| crystal | space group | case | functional | remark | result | experimental value |
|---|---|---|---|---|---|---|
| Al4Fe5Si | P4/mmm, No. 123 | -3% biaxial strain in the (110) plane | DFT-PBEsol | without LO-TO splitting | highest-frequency Γ mode without LO–TO splitting 424 cm⁻¹ | - |
| MgZrNi2 | Fm-3m | - | DFT-r2SCAN | - | cell parameter a 6.208 Å; calculated density 6.465 g/cm3; mean distance to the closest neighbouring atom 2.688 Å; smallest first-neighbour distance of nickel 2.688 Å; longest Ni–neighbour distance in the first coordination sphere 2.688 Å | - |
| AlBiGaSb | Cc, No. 9 | +4.5% shear strain between [001] and [010] | DFT-r2SCAN | - | energy relative to the unstrained structure 6.142 meV/atom; shear stress 1.423 GPa | - |
| AuCaF5 | P-1, No. 2 | -1% biaxial strain in the (001) plane | DD-RSH-CAM | - | calculated direct gap Eg,dir 8.996 eV | - |
| rhombohedral Bi | - | - | DFT-PBEsol | - | density of states within about 0.2 eV of the Fermi energy 0.113 states/eV per atom | - |
| Ba3In2O6 | I4/mmm | +1% uniaxial strain along [110] | MACE-MPA-0 (machine-learned potential) | - | energy relative to the unstrained structure 0.801 meV/atom; σ_uniaxial (tensile > 0) 1.409 GPa | - |
| Sc3SnTe2 | Immm, No. 71 | - | DFT-PBEsol | - | density of states within about 0.2 eV of the Fermi energy 0.415 states/eV per atom; GH 37.81 GPa; E_Hill 95.67 GPa; Poisson's ratio (Hill) 0.265; aggregate compressional wave velocity VP 4.541 km/s; isotropic aggregate VS 2.567 km/s | - |
| CrGaIr2O8 | Immm, No. 71 | - | DFT-r2SCAN | - | formation energy per atom -1.45 eV per atom | - |
| Hg2Mg2SSeTe2 | Cmm2, No. 35 | on the lattice of Cd2Hg2SSeTe2 | revTPSS | - | calculated band gap 0.52 eV | - |
| vacancy-ordered double perovskite Cl6PdRb2 | Fm-3m, No. 225 | - | DFT-PBEsol | without LO-TO splitting | highest-frequency Γ mode without LO–TO splitting 344 cm⁻¹ | - |
| KInC2O6 | R-3 | -0.8% biaxial strain in the (0001) plane | DFT-PBEsol | - | lowest zone-centre optic mode frequency (negative when imaginary) 102.8 cm⁻¹; mean high-frequency relative permittivity 2.790; polarization-averaged long-wavelength refractive index 1.670; birefringence Δn (ne − no) -0.252 | - |
| CCaLa2Sn | P4/mmm, No. 123 | - | vdW-DF | - | density of states within about 0.4 eV of the Fermi energy 0.325 states/eV per atom | - |
| Al3AsP2 | I-4m2, No. 119 | - | DFT-PBEsol | - | formation energy per atom -0.52 eV per atom | - |
| AlBN2 | Pmc21, No. 26 | -1% biaxial strain in the (001) plane | GLLB-SC | - | calculated direct gap Eg,dir 7.118 eV | - |
| Al4GaP5 | I-4, No. 82 | +1% biaxial strain in the (110) plane, other dimensions held | r2SCAN+D3(BJ) | - | mean high-frequency relative permittivity 7.740; polarization-averaged long-wavelength refractive index 2.782 | - |
| Ag2Ca4IrRh3 | Cm, No. 8 | - | DFT-r2SCAN | - | average volume per atom 21.1 Å³ per atom | - |
| OSc6 | P-31m, No. 162 | -1.5% uniaxial strain along [0001] | r2SCAN+D3(BJ)-ATM | - | density of states within about 0.2 eV of the Fermi energy 1.387 states/eV per atom; energy relative to the unstrained structure 1.594 meV/atom; σ_uniaxial (tensile > 0) -1.846 GPa | - |
| CuMg2Sc2 | I4/mmm, No. 139 | -0.5% uniaxial strain along [100] | SevenNet-0 (machine-learned potential) | - | average volume per atom 21.2 Å³ per atom | - |
| Cs4Li4Te3S | I4mm | - | rMGGAC | - | calculated band gap 3.03 eV | - |
| NaCaLaH6 | P3 | - | HISS | - | average volume per atom 12.7 Å³ per atom | - |
| F4Tl2Zn | I4/mmm, No. 139 | - | LAK | doubtful: it includes the strain energy of another functional's geometry | formation energy per atom -2.42 eV per atom | - |
| GeS2 | I4/mcm | - | PET-OMat-S (machine-learned potential) | - | average volume per atom 19.6 Å³ per atom | GeS2 (I-42d): volume = 22.88 Å³/atom (diffraction) |
| Sr2Y2NaAgSe6 | Amm2 | - | DFT-PBEsol | - | harmonic mean of the directional hole effective masses 0.488 m0 | - |
| BiCuSnTe | R3m, No. 160 | - | MS-PBEl | - | density of states within about 0.2 eV of the Fermi energy 0.142 states/eV per atom | - |